DFT results

According to DFT-LDA, the (110) surface of HgZnSe2 [I-42d] (4.2 Å film) (remark: doubtful: it includes the strain energy of another functional's geometry) has a surface energy per unit area of 0.3 J m-2.
According to r²SCAN0, a Rh_Cu center in triclinic copper tungstate [No. 2] (sublattice concentration 1/4) (remark: not the ground state; doubtful) has a calculated widest DOS gap near the Fermi level EF of 1.837 eV and a calculated E_gap (HOMO-LUMO) of 1.837 eV. Experimentally, CuWO4 (P-1) has an optical gap of 2.3 eV (from a fit that assumes an indirect gap, at room temperature, by optical absorption, on a single crystal).
At the mBEEF level, Cu substituting for Mg (site 2 of 2) in Mg6CdZnO8 [Cmmm] (1 in 12) shows a calculated widest DOS gap near the Fermi level EF of 0.982 eV and a calculated E_gap (HOMO-LUMO) of 0.737 eV.
At the r2SCAN meta-GGA level, a Ge_C center (site 1 of 8) in NbSi₃C₄ [No. 6] (sublattice concentration 1/16) shows a DOS within ~0.4 eV of EF of 0.191 states/eV per atom.
According to WC, a P_C center (site 2 of 4) in ordered Sn₀.₁₂₅Si₀.₈₇₅C [No. 42] (12.5% P doping) has a calculated widest DOS gap near the Fermi level EF of 0.833 eV and a calculated E_gap (HOMO-LUMO) of 0.000 eV.
According to r2SCAN meta-GGA, the (110) surface of half-Heusler YbPdBi (thickness t = 9.4 Å) has a workfunction of 3.8 eV.
At the r²SCAN+rVV10 level, the (0001) surface of intermetallic Sc₄Pd₂Ag [No. 166] (thickness t = 7.4 Å) shows a calculated bandgap energy of 0.0 eV.
At the N12 level, Sc substituting for Pu in PuRu2Si2 [I4/mmm] (1 in 5) shows a DOS within ~0.4 eV of EF of 1.399 states/eV per atom, a near-EF spin polarization of 58.16 %, a cell spin magnetic moment of 19.81 μ_B and a largest local magnetic moment (spin contribution) of 4.883 μ_B.
At the HSE06 hybrid DFT level, AcZnPO [P4/nmm] shows an E_form of -2.0 eV/atom.
According to optB88-vdW, a Ge_Sn center (site 2 of 2) in magnesium tin selenide (MgSn₄Se₅) [No. 12] (sublattice concentration 1/12) (remark: doubtful: it includes the strain energy of another functional's geometry) has a substitutional energy of 0.4 eV.
At the r²SCAN+D3(BJ) level, BiSbAs₂Se₂ [No. 12] shows a calculated bandgap energy of 0.0 eV.
According to DFT (PBEsol), a Pu_U center in potassium uranate [No. 139] (sublattice concentration 1/5) (remark: doubtful) has a largest local magnetic moment (spin contribution) of 1.771 μ_B.
According to DFT (PBEsol), a neutral V_Ca center in CaLaAsSe [No. 160] (28 atoms per supercell) (remark: doubtful: the moment doesn't fit the electron count, so bands are partly filled on this k-mesh) has a calculated widest DOS gap near the Fermi level EF of 0.613 eV and a calculated E_gap (HOMO-LUMO) of 0.000 eV.
According to PBEsol+SOC, the (001) surface of Co4InS8 [F-43m] (4.8 Å film) has a magnetic moment per atom of 0.2 μ_B/atom.
According to HSE06 hybrid DFT, the (11-20) surface of intermetallic FeCo₃ [No. 166] (thickness t = 6.2 Å) has a magnetic moment per atom of 2.2 μ_B/atom.
At the rVV10 level, a 2D slab of hafnium tantalum niobium sulfide (HfTaNb₂S₈) [No. 12] (1L nanosheet) shows a workfunction of 5.6 eV.
At the BEEF-vdW level, CaRu₂BGe₂ [No. 123] shows a DOS within ~0.4 eV of EF of 0.376 states/eV per atom.
At the SevenNet-0 (machine-learned potential) level, yttrium iridium oxide (Y₃IrO₇) [No. 63] shows an elastic Debye temperature θD of 445.6 K.
At the HSE06 hybrid DFT level, a neutral Asᵢ center in In₇GaAs₅Sb₃ [No. 160] (48 atoms per supercell) (remark: doubtful) shows a cell spin magnetic moment of 0.500 μ_B and a largest local magnetic moment (spin contribution) of 0.168 μ_B.
According to r2SCAN meta-GGA, a W_Nb center (next to 8 Nb) in intermetallic Nb₃Rh [No. 123] (sublattice concentration 1/24) has a DOS within ~0.4 eV of EF of 0.847 states/eV per atom.
At the PBEsol+DMFT level, the (001) surface of intermetallic CrRh₂ [No. 141] (thickness t = 5.6 Å) shows a maximum long-time d-shell magnetic moment in the paramagnetic phase of 3.669 μ_B and a maximum instantaneous local moment of a d shell of 3.895 μ_B.
According to WC, sodium lithium telluride (NaLiTe) [No. 129] has a hole effective mass (harmonic mean over directions) of 0.465 mₑ.
At the DFT-LDA level, F substituting for O (site 8 of 8) in HfNbTi2O8 [Pmm2] (1 in 16) (remark: doubtful: it includes the strain energy of another functional's geometry) shows a substitutional energy of 0.1 eV.
At the HSE12 level, a neutral V_Nb center (site 2 of 3) in Nb₁₀Si₆C [No. 162] (34 atoms per supercell) shows a DOS within ~0.4 eV of EF of 0.327 states/eV per atom.
According to DFT (PBEsol), a (110)-oriented slab of gadolinium chromate(V) (approximately 10 Å thick, with Se on the outermost O sites) has a DOS within ~0.2 eV of EF of 0.563 states/eV per atom, a near-EF spin polarization of 99.16 % and a largest local magnetic moment (spin contribution) of 6.886 μ_B.
At the mBEEF level, an Ag_Ni center in zirconium nickel silicide (ZrNi₂Si₂) [No. 139] (sublattice concentration 1/10) shows a DOS within ~0.4 eV of EF of 0.522 states/eV per atom.
At the DFT (PBEsol) level, the (10-10) surface of yttrium aluminum antimonide (Y₆AlSb₂) [No. 189] (thickness t = 21.2 Å) shows a surface energy per unit area of 1.0 J m-2.
At the r2SCAN meta-GGA level, a neutral V_Zr center (5-fold site) in zirconium antimonide (Zr₂Sb) [No. 139] (30 atoms per supercell) shows an average outward relaxation of the first-neighbor shell around the defect of -0.058 Å and a displacement d_max of the most displaced host atom of 0.071 Å.
At the r2SCAN meta-GGA level, a Mo_Ta center in B-tantalum pentoxide [No. 15] (12.5% Mo doping) shows a lattice constant a of 12.83 Å, a b lattice parameter of 4.885 Å, a c of 5.526 Å, a doped-site bond distance d_avg, averaged over the 6 nearest neighbours of 1.990 Å and a volumetric strain based on volume per atom of -0.325 %.
At the HSE06 hybrid DFT level, a Ra_Cs center in cesium tetrafluoroborate [No. 62] (sublattice concentration 1/4) (remark: doubtful: it includes the strain energy of another functional's geometry) shows a substitutional energy of 1.6 eV.
According to HSE06 hybrid DFT, Cd substituting for Hg (site 2 of 2) in Hg2Zn3Se4Te [Cm] (1 in 6) (remark: doubtful: it includes the strain energy of another functional's geometry) has a substitutional energy of -0.9 eV.
At the DFT (PBEsol) level, Mg4Pd3Au [R-3m] shows a volume per atom of 16 Å^3/atom.